Computed values

- LuTiO3 [Pnma]: r2SCAN+U shear modulus 75 GPa, Young's modulus 199 GPa
- tetragonal Cr5B4 [No. 115]: DFT-r2SCAN (remark: the magnetic order is undecided) net moment 0.08 μB per atom
- hexagonal YZrFe3Al [No. 186]: DFT-r2SCAN volume 16.3 Å³ per atom
- trippkeite (CuAs2O4): HSE06+D3 (remark: the magnetic order is undecided) net moment 0.14 μB per atom [experiment: net moment = 0.15 μB/atom (at 1.85 K, by SQUID magnetometry, on randomly oriented crystals)]
- monoclinic Ca4Ga5As [No. 11]: DFT-r2SCAN volume 22.7 Å³ per atom
- monoclinic Cu3HgMnAsO6 [No. 5]: r2SCAN+U (remark: with spin-orbit coupling) energy above competing phases 122 meV/atom
- monoclinic CuFeInO4 [No. 11]: r2SCAN+U shear modulus 57 GPa, Young's modulus 154 GPa
- orthorhombic KBi2CuS4 [No. 36]: r2SCANh calculated least direct gap 1.50 eV, density 5.40 g/cm³, energy above competing phases 0 meV/atom
- Ta5C3 [C2/m]: DFT-r2SCAN energy of formation -0.64 eV per atom
- BaNi2Cl6 [P-1]: r2SCAN+U volume 26.8 Å³ per atom
- monoclinic SbO2 [No. 9]: DFT-r2SCAN shear modulus 20 GPa, Young's modulus 49 GPa
- hexagonal NiIrSn [No. 194]: DFT-r2SCAN bulk modulus 215 GPa
- tetragonal MgAl2S4 [No. 82]: r2SCANh volume 22.1 Å³ per atom [experiment: MgAl2S4 (Pnma): volume = 19.10 Å³/atom (diffraction)]
- cubic CdCr2Te4 [No. 227]: r2SCAN+rVV10 bulk modulus 57 GPa
- tetragonal V2NiIn5 [No. 127]: DFT (LDA) energy of formation 0.04 eV per atom
- cubic ZrTc [No. 221]: DFT-r2SCAN net moment 0.00 μB per atom
- tetragonal Hf5FePd14 [No. 83]: DFT-r2SCAN largest atomic moment 2.27 μB, magnetisation 0.00 T, size of the spin polarisation at Fermi level 0.00 %, lead of parallel spins over the best other order -41 meV per magnetic atom
- Cr2Mn3H5 [I4/mmm]: DFT-r2SCAN shear modulus 119 GPa, Young's modulus 281 GPa
- orthorhombic TaFe2As3 [No. 26]: r2SCAN+rVV10 energy of formation -0.28 eV per atom
- tetragonal LiMn4Ir2Pt4Cu [No. 123]: DFT-r2SCAN volume 13.9 Å³ per atom
- trigonal BaFePdAs2 [No. 156]: DFT-r2SCAN volume 23.1 Å³ per atom
- Ti2TaO2N3 [Cmcm]: r2SCANh calculated band gap 2.09 eV
- NiZrSnO6 [P6322]: r2SCAN+U+rVV10 density 6.05 g/cm³, energy above competing phases 215 meV/atom
- monoclinic ordered K1.5Na0.5RuO4 [No. 15]: DFT-r2SCAN energy of formation -1.49 eV per atom